First-principles data

## zinc-blende silicon carbide
PET-MAD-S 1.6 (machine-learned potential) results
volume per atom: 10.3 A^3/atom
experiment: volume = 10.35 Å³/atom (diffraction)

## trigonal CsLiTiF6 (cesium lithium titanium fluoride) (P312, trigonal)
DFT (PBEsol) results
Debye temperature ΘD from the average sound velocity: 240.9 K

## hexagonal Ru5Ni intermetallic (P-6m2, hexagonal)
PET-OMat-S (machine-learned potential) results
remark: without LO-TO splitting
top zone-centre optical mode: 262 cm-1

## Cu2Al2S3Te (C2)
DFT (PBEsol) results
mh* (harmonic average over directions): 0.418 mₑ
Hill-averaged shear modulus GH: 32.48 GPa
E_Hill: 85.79 GPa
polycrystalline Poisson's ratio ν (Hill average): 0.321
polycrystalline P-wave velocity: 5.407 km/s

## delta-Sb2Te, (0001) plane strained biaxially by +2%
r2SCAN+D3(BJ) results
electronic density of states near the Fermi level (within about 0.2 eV): 0.061 states/eV per atom
energy difference ΔE with respect to the unstrained lattice: 5.926 meV/atom
avg. in-plane stress (+ = tension): 1.508 GPa

## orthorhombic Bi2OTe2 (Cmc21, orthorhombic)
DFT (PBEsol) results
remark: without LO-TO splitting
top zone-centre optical mode: 443 cm-1

## CaInAlCl6 (P312)
PET-MAD-S 1.6 (machine-learned potential) results
bulk modulus B: 20 GPa

## tetragonal Nb2Al intermetallic (I4/mmm, tetragonal)
HSE06 hybrid DFT results
softest optical mode frequency at q = 0 (negative if unstable): 154.3 cm-1